Calculated properties

Task: estimate the PBEsol result for rhombohedral BiGaO3 (bismuth gallium oxide) [R3c, No. 161].
Answer: E_form -1.56 eV/atom

Q: What does non-SCC DFTB+LJ (tight binding) give for a 2D form of r-boron nitride [R3m, No. 160] (3-layer-thick film)?
A: The calculated lowest direct band-gap energy E_dir is 3.936 eV.
Experiment gives BN (hexagonal (layered), P63/mmc) a smallest direct gap of 6.42 eV (film, 300 K, photocurrent excitation spectroscopy).

Task: estimate the PET-MAD-S 1.6 (machine-learned potential) result for rhombohedral Al4Zr2C5 (aluminum zirconium carbide) [R-3m, No. 166].
Answer: E_form -0.55 eV/atom

Task: estimate the LDA result for AlBAs2 [R3m].
Answer: calculated largest eigenvalue gap in the neighborhood of the Fermi level 0.327 eV and calculated energy gap between occupied and unoccupied states 0.327 eV

Task: estimate the r2SCAN+rVV10 result for cubic Co (cobalt metal) [Fd-3m, No. 227].
Answer: net magnetic moment μ 1.89 μB per atom
In experiments on Co (phase not stated), the saturation moment per atom is 1.72 μB (saturation, low temperature).

Q: What does r2SCAN give for a tungsten atom occupying a gallium lattice site in α-gallium mononitride (+0.75% (0001) epitaxial strain, dopant fraction 1/18) (remark: doubtful: it includes the strain energy of another functional's geometry)?
A: The ΔE_sub is 4.34 eV.

Q: What does HSE06@PBE give for a (110) film of CdTe (about 14 Å thick, with S for the outermost Te)?
A: The calculated lowest direct band-gap energy E_dir is 1.540 eV.

Q: What does r2SCAN give for a sheet of C?
A: The electron work function is 4.30 eV.

Task: estimate the LDA result for a film, in (001) orientation, of WGeSi (~12 Å slab cut parallel to {101} of the tetragonal parent structure, with Ta occupying the outermost Ge sites).
Answer: density of states within about 0.2 eV of the Fermi energy 0.485 states/eV per atom

Q: What does LDA give for B2 MoW?
A: The density of states within about 0.2 eV of the Fermi energy is 0.535 states/eV per atom and the average Fermi velocity is 6.314 10⁵ m/s.

Task: estimate the PBEsol result for orthorhombic In2GaSb3 (indium gallium antimonide) [Imm2, No. 44].
Answer: incompressibility 47 GPa

Q: What does PBEsol give for the (110) surface of tetragonal Mg2CdZnO4 (magnesium cadmium zinc oxide) [P4mm, No. 99] (11.0 Å thick)?
A: The calculated band-gap energy is 1.06 eV.

Task: estimate the LDA result for trigonal CoScTeSe [P3m1, No. 156].
Answer: unit-cell edge length a 3.675 angstrom, c-axis lattice parameter 6.099 angstrom, D_calc 7.228 g cm⁻³, average nearest-neighbor distance 2.517 angstrom and min. internuclear distance 2.444 angstrom

Task: estimate the PBEsol result for Hf2Ta2NbC5 [R-3m].
Answer: density of states within about 0.4 eV of the Fermi energy 0.270 states/eV per atom

Q: What does PBEsol give for a bromine atom occupying a selenium lattice site (next to 3 W) in hexagonal WCrSe4 (tungsten chromium selenide) [P-6m2, No. 187] (site fraction 1/16) (remark: doubtful: the moment doesn't fit the electron count, so bands are partly filled on this k-mesh)?
A: The net spin magnetisation per cell is 0.621 Bohr magnetons and the maximum local spin moment is 0.163 Bohr magnetons.

Task: estimate the r2SCAN result for an indium atom occupying a tin lattice site (next to 6 S) in monoclinic Sn3TiS7Se [Cm, No. 8] (site fraction 1/6).
Answer: ΔE_sub 0.42 eV